Simulation summary

BaTiO3 in Pm-3m, on the lattice of SrTiO3 / DFT (PBE) (remark: without LO-TO splitting) / highest Γ-point phonon frequency: 497 1/cm; vs measured: unstrained BaTiO3 (P4mm): highest zone-centre phonon 515 cm⁻¹ (single crystal, Raman)
ordered Ge0.25Si0.75 in R3m, #160, +2.4% biaxial strain in the (0001) plane / MACE-MPA-0 (machine-learned potential) (remark: without LO-TO splitting) / highest Γ-point phonon frequency: 389 1/cm; vs measured: Ge0.25Si0.75 (diamond-type random alloy, Fd-3m): highest zone-centre phonon 502 cm⁻¹ (film, 300 K, Raman scattering)
BaSrHfPbO6 in Pmm2 / r2SCAN meta-GGA (remark: doubtful; without LO-TO splitting) / highest Γ-point phonon frequency: 767 1/cm
HfSeTe, two-dimensional crystal, +1.5% biaxial strain in its plane / PET-OMat-S (machine-learned potential) (remark: without LO-TO splitting) / highest Γ-point phonon frequency: 197 1/cm
YIn2N3 in P-3m1, #164 / DFT-LDA (remark: without LO-TO splitting) / highest Γ-point phonon frequency: 577 1/cm
GaSc5N6 in Amm2, #38 / PET-MAD-S 1.6 (machine-learned potential) (remark: without LO-TO splitting) / highest Γ-point phonon frequency: 688 1/cm
Mg2PBr, sheet / LAK (remark: without LO-TO splitting) / highest Γ-point phonon frequency: 448 1/cm
Na3VSb2Cl2 in Fmm2 / PET-OMat-S (machine-learned potential) (remark: without LO-TO splitting) / highest Γ-point phonon frequency: 321 1/cm